Computed values

ScVAu4 [P4/mmm], neutral V vacancy, 24-atom cell | DFT-r2SCAN | average outward relaxation of the first-neighbor shell around the defect: -0.058 Å | greatest distance moved by any host atom: 0.094 Å
Rb3KCu2P2 [Pm], Ba substituting for K, 1 in 6 | DFT-r2SCAN | unit cell dimension a: 6.108 Å | unit-cell parameter b: 5.862 Å | lattice parameter c: 6.651 Å | ⟨d⟩ from the doped site to its 15 NNs: 3.712 Å | relative change in volume per atom: -0.369 %
Y3Sc2 [R-3m], neutral Sc vacancy, 35-atom cell, Y-rich | r2SCAN+SOC (remark: doubtful: it includes the strain energy of another functional's geometry) | energy of formation: 1.96 eV
ZnO [Pnma] | Tersoff (force field) | mean atomic volume: 12.3 A^3/atom; vs experimental value: ZnO (P63mc): volume 11.90 Å³/atom (298 K, diffraction)